Simulation summary

Ru2CoNi (P4/mmm) was studied in rSCAN, where its density of states within about 0.2 eV of the Fermi level equals 0.914 states/eV per atom, its spin polarisation near the Fermi level equals 7.01 % and its largest spin moment on one atom equals 2.040 μB.

CdPbSe2 (P4mm) was studied in SCAN, where its density of states within about 0.2 eV of the Fermi level equals 0.127 states/eV per atom.

Within WC, Mn (Im-3m) (remark: not the ground state) is found to have a density of states within about 0.2 eV of the Fermi level of 2.076 states/eV per atom, a mean Fermi velocity of 2.683 10⁵ m/s, a spin polarisation near the Fermi level of 45.68 % and a largest spin moment on one atom of 0.740 μB. Experiment gives Mn (α, I-43m) an ordered moment of 1.9 μB (for Mn, site I, low temperature).

Within GGA-PBE, InIr (Pm-3m) is found to have a density of states within about 0.2 eV of the Fermi level of 0.591 states/eV per atom and a mean Fermi velocity of 3.193 10⁵ m/s.

Within GGA-PBE, Mn2V2GeSi (P4mm) (remark: not the ground state) is found to have a density of states within about 0.2 eV of the Fermi level of 0.684 states/eV per atom, a spin polarisation near the Fermi level of -43.15 % and a largest spin moment on one atom of 1.815 μB.

Within r²SCAN, Ge (Ia-3) is found to have a density of states within about 0.2 eV of the Fermi level of 0.111 states/eV per atom.

Within GGA-PBEsol, FePtSi4 (R-3m) is found to have a density of states within about 0.2 eV of the Fermi level of 0.414 states/eV per atom.

Within GGA-PBE, PdNiSi2 (P21/m) (-1% (001) biaxial strain) is found to have a density of states within about 0.2 eV of the Fermi level of 0.341 states/eV per atom, an energy relative to the unstrained cell of 2.122 meV/atom and a mean in-plane stress, positive in tension of -2.478 GPa.

Within r²SCAN, TiVSi2 (Immm) (+3% uniaxial strain along [001]) is found to have a density of states within about 0.2 eV of the Fermi level of 0.568 states/eV per atom and a mean Fermi velocity of 4.521 10⁵ m/s.

PdSb (P63/mmc) (started as wurtzite) was studied in r²SCAN, where its density of states within about 0.2 eV of the Fermi level equals 0.639 states/eV per atom and its energy relative to the P63/mmc structure equals 278.2 meV/atom.

Within SCAN, TiHfRu2N2 (P4mm) is found to have a density of states within about 0.2 eV of the Fermi level of 1.116 states/eV per atom.

Within RPBE, Pt3PdGe4 (Pm) (+1% axial strain in the [010] direction) is found to have a density of states within about 0.2 eV of the Fermi level of 0.262 states/eV per atom.

Within PBEsol+D3(BJ), TlGaPAs (P3m1) (remark: doubtful) is found to have a density of states within about 0.2 eV of the Fermi level of 0.040 states/eV per atom.

Within LDA, GeSiPAs (R3m) is found to have a density of states within about 0.2 eV of the Fermi level of 0.285 states/eV per atom and a mean Fermi velocity of 10.42 10⁵ m/s.

Within GGA-PBEsol, Pb2Pd3As (R-3m) is found to have a density of states within about 0.2 eV of the Fermi level of 0.363 states/eV per atom.

Within GGA-PBEsol, Co (Im-3m) is found to have a density of states within about 0.2 eV of the Fermi level of 1.488 states/eV per atom, a mean Fermi velocity of 3.150 10⁵ m/s, a spin polarisation near the Fermi level of -80.71 % and a largest spin moment on one atom of 1.700 μB. Experimentally, Co (Im-3m) has an ordered moment of 1.7 μB (film, for Co).

Mn2Ir3Pt3B2 (P4mm) was studied in r²SCAN, where its density of states within about 0.2 eV of the Fermi level equals 0.380 states/eV per atom, its spin polarisation near the Fermi level equals 10.29 % and its largest spin moment on one atom equals 4.437 μB.

TiGeSi (C2/c) (-1% uniaxial strain along [001]) was studied in vdW-DF-C09, where its density of states within about 0.2 eV of the Fermi level equals 0.363 states/eV per atom.

Mg4VN4 (P-43m) was studied in GGA-PBEsol, where its density of states within about 0.2 eV of the Fermi level equals 0.333 states/eV per atom, its spin polarisation near the Fermi level equals 99.15 %, its shear modulus (Hill average) equals 78.45 GPa, its Young's modulus (Hill average) equals 196.7 GPa, its elastic constant C11 equals 248.2 GPa and its elastic constant C12 equals 75.64 GPa.

V3PdCu3In (P4mm) was studied in revPBE, where its density of states within about 0.2 eV of the Fermi level equals 0.841 states/eV per atom.

Within GGA-PBE, W6PdZn (P4/mmm) is found to have a density of states within about 0.2 eV of the Fermi level of 0.599 states/eV per atom.

AlBN2 (P-3m1) was studied in optB86b-vdW, where its density of states within about 0.2 eV of the Fermi level equals 0.380 states/eV per atom.

Within r²SCAN, Al3NPSb (Cm) (+1% axial strain in the [100] direction) is found to have a density of states within about 0.2 eV of the Fermi level of 0.138 states/eV per atom, an energy relative to the unstrained cell of 0.957 meV/atom and a uniaxial stress, positive in tension of 1.594 GPa.

Within GGA-PBE, Hf3Zr2C2N3 (R3m) (+1.6% (0001) biaxial strain) is found to have a density of states within about 0.2 eV of the Fermi level of 0.245 states/eV per atom, an energy relative to the unstrained cell of 9.669 meV/atom and a mean in-plane stress, positive in tension of 7.887 GPa.